DFT-PBEsol run on Au2Mo3Ta (Amm2) (remark: without LO-TO splitting) finished: highest-frequency Γ mode without LO–TO splitting = 231 1/cm
SCAN run on Ag2MgTe2 (P-3m1) (remark: doubtful: it includes the strain energy of another functional's geometry) finished: enthalpy of formation = -0.4 eV atom⁻¹
DFT-PBEsol run on AcGaF6 (R-3m), at 16 GPa finished: calculated smallest valence-to-conduction band gap at the same k-point = 6.788 eV
DFT (LDA) run on Ag2CaPbBr6 (R3) (remark: doubtful: it includes the strain energy of another functional's geometry) finished: enthalpy of formation = -1.2 eV atom⁻¹
DFT (LDA) run on full-Heusler Ru2SiV (remark: not the ground state) finished: mean atomic volume = 12 Å³/atom
DFT-r2SCAN run on Bi2Ca4O (I4/mmm) finished: lowest zone-center optical phonon frequency (negative if imaginary) = 53.23 1/cm
r2SCAN+rVV10 run on Fe2RhRuSi4Sr2 (C222) finished: D(E) averaged from about 0.2 eV below to about 0.2 eV above EF = 0.604 states/eV per atom
DFT-HSE06 run on In5LaRu (P4/mmm) finished: elastic stiffness coefficient c33 = 128.0 GPa, elastic stiffness coefficient c44 = 48.49 GPa, Hill-averaged Poisson ratio = 0.245, polycrystalline longitudinal sound velocity = 4.131 km s⁻¹, vt (polycrystal) = 2.401 km s⁻¹, θD from the mean sound velocity = 274.6 K
r2SCAN+rVV10 run on Sc3FeO (Pm-3m), -1% biaxial strain in the (111) plane finished: net magnetization = 0.2 μB/atom
MACE-MPA-0 (machine-learned potential) run on N3TaV2 (P4/mmm) finished: Hill shear modulus = 113.7 GPa, VRH Young's modulus = 296.8 GPa, elastic stiffness coefficient c11 = 542.6 GPa, elastic stiffness coefficient c12 = 137.1 GPa, elastic stiffness coefficient c13 = 134.0 GPa, elastic stiffness coefficient c33 = 410.2 GPa
DFT-r2SCAN run on LiTe2Y (I41/amd) finished: mass per unit volume = 5.023 g/cm³, ⟨dNN⟩ = 3.060 Å, a = 6.120 Å, length of lattice vector c = 12.40 Å, avg. NN distance at the Te site (6 neighbors) = 3.073 Å
M05 run on CdI2-type HfS2 finished: calculated energy band gap = 2.8 eV [experiment: band gap 2.0 eV (indirect)]
DFT (LDA) run on Ag6N2O6SeS (R3) finished: calculated smallest valence-to-conduction band gap at the same k-point = 1.053 eV
DD-RSH-CAM+SOC run on CaCl4Pb (P4/mmm) finished: calculated energy band gap = 4.9 eV
DFT (LDA) run on MoZn2 (R-3m) finished: calculated energy band gap = 0.0 eV
DFT-r2SCAN run on Cl4CsKPd (Pmmm), biaxial ε∥ = -1.5%, (001) plane finished: a = 4.237 Å, b-axis lattice constant = 6.937 Å, length of lattice vector c = 7.793 Å, mass per unit volume = 3.046 g/cm³, ⟨dNN⟩ = 2.620 Å, minimum first-shell coordination distance d_min of Pd = 2.319 Å
DFT-HSE06 run on MnNb2O6 (C2/m) finished: mean atomic volume = 13 Å³/atom [experiment: MnNb2O6 (Pbcn): volume 11.73 Å³/atom (diffraction)]
PET-OMat-S+D3(BJ) (machine-learned potential) run on CsCdP (P4/nmm) finished: elastic stiffness coefficient c44 = 13.91 GPa, Hill-averaged Poisson ratio = 0.230, polycrystalline longitudinal sound velocity = 2.966 km s⁻¹, vt (polycrystal) = 1.757 km s⁻¹, θD from the mean sound velocity = 188.7 K
r2SCAN+SOC run on Br6CaNa2Sn (R3) finished: calculated smallest valence-to-conduction band gap at the same k-point = 3.631 eV
revTPSS run on LaZn3Si (P4mm) finished: D(E) averaged from about 0.2 eV below to about 0.2 eV above EF = 0.320 states/eV per atom
DFT-PBEsol run on AuNi2PdSn8 (I4/mmm) finished: bulk elastic modulus = 91 GPa
Hartree-Fock run on As2Li3Y (C2/m) finished: calculated energy band gap = 5.8 eV
DFT-HSE06 run on CsO2Sb (C2/c), lattice parameters set to RbSbO2 values finished: calculated smallest valence-to-conduction band gap at the same k-point = 3.401 eV
B3PW91 run on CaCl2Cs2I2 (I4/mmm), under uniaxial strain of -1.5% in the [100] direction finished: calculated smallest valence-to-conduction band gap at the same k-point = 5.823 eV